Calculated properties

## C3H9HgI3S in P21/c
r2SCAN+rVV10 results
S-site Vzz: -18.1 ×10²¹ V/m²
S quadrupolar asymmetry parameter ηQ: 0.00
unsigned quadrupole coupling constant (QCC) of S: 30.4 MHz
frequency of the uppermost S NQR line: 15.2 MHz

## cerium dysprosium sulfide (CeDyS3) in P2_1/m
DFT (r2SCAN) results
volume: 23.4 Å3/atom
lab value: CeDyS3 (Pnma): volume 22.15 Å³/atom (diffraction)

## hafnium cobalt ruthenium boride (Hf2CoRu5B2) in P4/mbm
DFT (r2SCAN) results
bare plasma frequency ωpl: 3.04 eV
vF,rms: 3.44 ×10⁵ m/s
ρλ: 19.8 ×10⁻¹⁶ Ω m²
min. plasma freq.: 2.56 eV
largest intraband plasma frequency: 3.81 eV
figure of merit ρλ along the optimal transport axis: 12.8 ×10⁻¹⁶ Ω m²

## intermetallic Zr2IrAu in P4/mmm
DFT (r2SCAN) results
magnetic moment: 0.11 μB per atom